[PBE] ordered Ba0.75Sr0.25O (Pm-3m, no. 221), under +2.25% shear between [110] and [001]: calculated band gap = 2.18 eV
[PBEsol+D3(BJ)] ordered Al2S1.5Se1.5 (P2/m, no. 10), under uniaxial strain of -0.75% in the [100] direction: calculated band gap = 0.57 eV
[HSE06] Ge2Sc2Te5 (P-3m1, no. 164): calculated band gap = 1.12 eV
[GW (G₀W₀@PBE)] BrCsI2Sn perovskite (P4/mmm, no. 123): calculated band gap = 0.64 eV; vs measured: BrCsI2Sn (phase not stated): optical gap 1.37 eV (Tauc plot)
[HSE06@PBE] novgorodovaite (CaCH2O3Cl), -1.5% biaxial strain in (001), no Poisson relaxation: calculated band gap = 5.21 eV
[PBE] beta-silver bismuth selenide, +1.6% biaxial strain in (10-10), no Poisson relaxation (remark: doubtful: the gap is so narrow that the bands may be crossed or inverted): calculated band gap = 0.13 eV; vs measured: unstrained AgBiSe2 (P-3m1): band gap 0.6 eV (at an unstated temperature)
[PBE0] ordered W0.5Mo0.5Se2 (P-6m2, no. 187): calculated band gap = 2.08 eV; vs measured: W0.5Mo0.5Se2 (monolayer, P63/mmc): optical gap 1.63 eV (monolayer, 12 K, photoluminescence)
[optB88-vdW] SSeW (P-3m1, no. 164), ε = +1.5% along [11-20], all other strain components zero: calculated band gap = 0.84 eV; vs measured: SSeW (P3m1): optical gap 1.89 eV (film, 1 layer, 4 K, reflectance contrast and photoluminescence)
[LDA] O6SnSr2Ti (Fm-3m, no. 225): calculated band gap = 3.31 eV
[r2SCAN] As2In3Sb (P3m1, no. 156): calculated band gap = 0.00 eV
[HSE06] Pb2HfTiS6 (Amm2): calculated band gap = 1.34 eV
[WC] CoCuRhTa (Pmmm, no. 47), at 7.5 GPa: calculated band gap = 0.00 eV
[HSE06@PBE] perovskite cesium cadmium fluoride, under uniaxial strain of +2.4% in the [001] direction: calculated band gap = 5.22 eV
[r2SCAN+rVV10] I2OTeV2 (P4mm, no. 99): calculated band gap = 0.00 eV
[revTPSS] LaLuO3 (P3m1): calculated band gap = 3.80 eV; vs measured: LaLuO3 (Pnma): optical gap 5.6 eV (at an unstated temperature, on a single crystal)
[LDA (VWN)] NbTiCSi (P4/mmm): calculated band gap = 0.00 eV